Simulation summary

| Crystal | Space group | System | experiment | Functional | Average volume per atom [Å³/atom] |
|---|---|---|---|---|---|
| BaTe | Pm-3m | - | BaTe (Fm-3m): volume 42.62 Å³/atom (diffraction) | HSE06 | 37.7 |
| Mg6SSe2Te3 | Pm | - | - | LDA | 28.5 |
| Mo4S7Te | R3m | - | - | PET-MAD-S 1.6 (machine-learned potential) | 19.1 |
| ordered PbGeSe0.5Te1.5 | R-3m | - | - | PBEsol | 28.1 |
| Ti3IrCuIn3 | P-6 | - | - | r²SCAN+SOC | 17.5 |
| ordered Ga0.5Al0.5BN2 | Pm | (010) biaxial strain, ε = -3% | - | PET-OMat-S (machine-learned potential) | 8.0 |
| TaCoGe | P63mc | - | - | optB86b-vdW | 14.5 |
| RbAsH | P-1 | - | - | r2SCAN | 26.2 |
| GaBNSb | P3m1 | - | - | LDA | 14.6 |
| Ga2Al2S2Te3Se | P1 | - | - | PBEsol+D3 | 26.1 |
| CoV | P4/mmm | - | - | SOGGA | 11.2 |
| MgZr3 | I4/mmm | (001) biaxial strain, ε = -0.75% | - | HSE06 | 22.3 |